Compound; Symmetry; System; Functional; Remark; Result; experiment
tetragonal LaPtGaN; #129; +2.4% uniaxial deformation along [100], cell otherwise fixed; GGA-PBEsol; -; "DOS near E_F (about ±0.2 eV) 0.330 states/eV per atom; strain energy 4.831 meV per atom; uniaxial tensile stress (negative in compression) 4.017 GPa"; -
Ag4In3Sb; Cmmm; -; GGA-PBEsol; doubtful; DOS near E_F (about ±0.2 eV) 0.404 states/eV per atom; -
cubic Pd₇Au; #225; -; GGA-PBEsol; -; "DOS near E_F (about ±0.2 eV) 1.869 states/eV per atom; Hill shear modulus 48.63 GPa; Young's modulus (Voigt–Reuss–Hill average) 134.9 GPa; C11 230.4 GPa; C12 183.4 GPa; C44 78.80 GPa"; -
rhombohedral NbSn₂S₃Se₃; #146; 2 GPa; LDA; doubtful: the average over energy may be far from the value at the Fermi level itself, and can even change the other way; DOS near E_F (about ±0.2 eV) 0.237 states/eV per atom; -
CuIn8; I4/mmm; at 2 GPa; r²SCAN; -; DOS near E_F (about ±0.2 eV) 0.387 states/eV per atom; -
orthorhombic RhIrAl; #69; -; vdW-DF; -; DOS near E_F (about ±0.2 eV) 0.571 states/eV per atom; -
tetragonal WRh₂Al; #123; under biaxial strain of +2% in the (100) plane, other dimensions fixed; r²SCAN; -; "DOS near E_F (about ±0.2 eV) 0.308 states/eV per atom; ⟨v_F⟩ 6.140 10⁵ m/s; strain energy 20.60 meV per atom; average in-plane stress (σ_xx + σ_yy)/2 (tensile > 0) 11.26 GPa"; -
A15 V₃Pt; -; biaxial ε_∥ = -2%, (001) plane; GGA-PBEsol; -; "DOS near E_F (about ±0.2 eV) 1.344 states/eV per atom; strain energy 17.05 meV per atom; average in-plane stress (σ_xx + σ_yy)/2 (tensile > 0) -10.47 GPa"; -
hexagonal ZrTiSi; #189; -; optB86b-vdW+SOC; -; DOS near E_F (about ±0.2 eV) 0.692 states/eV per atom; -
orthorhombic Mn₂Co₃NiAu₂N; #42; -; HSE; -; "DOS near E_F (about ±0.2 eV) 0.358 states/eV per atom; spin polarization P close to the Fermi level -40.73 %; largest local spin magnetic moment μ_spin 3.693 μB"; -
MgYRh2Sn2; P-3m1; on the lattice of MgYRh2Ge2; HSE; -; "DOS near E_F (about ±0.2 eV) 0.319 states/eV per atom; Hill shear modulus 65.80 GPa; Young's modulus (Voigt–Reuss–Hill average) 175.0 GPa; C11 315.9 GPa; C12 153.9 GPa; C13 126.3 GPa"; -
tetragonal MnPd₂In; #139; -; GGA-PBEsol; -; "DOS near E_F (about ±0.2 eV) 0.382 states/eV per atom; ⟨v_F⟩ 5.321 10⁵ m/s; spin polarization P close to the Fermi level -18.09 %; largest local spin magnetic moment μ_spin 3.766 μB; magnetocrystalline anisotropy energy E_MCA (positive favors an easy axis) -0.156 meV per atom; K_MCA (> 0 for an easy axis) -1.610 MJ/m³"; MnPd2In (Fm-3m): ordered moment = 4.3 μB (powder, for Mn, neutron diffraction)
trigonal NiIr₂Si₂; #164; cell parameters taken from RuIr₂Si₂; TM; -; DOS near E_F (about ±0.2 eV) 0.572 states/eV per atom; -
tetragonal Ag₄CuAl₅; #123; cell parameters taken from Rh₄CuAl₅; rSCAN; -; DOS near E_F (about ±0.2 eV) 0.283 states/eV per atom; -
hexagonal TiCu₂Al; #194; -; HSE03; -; DOS near E_F (about ±0.2 eV) 0.291 states/eV per atom; -
monoclinic InB₃P₃As; #8; under biaxial strain of +1% in the (001) plane, other dimensions fixed; GFN1-xTB (tight binding); -; DOS near E_F (about ±0.2 eV) 0.035 states/eV per atom; -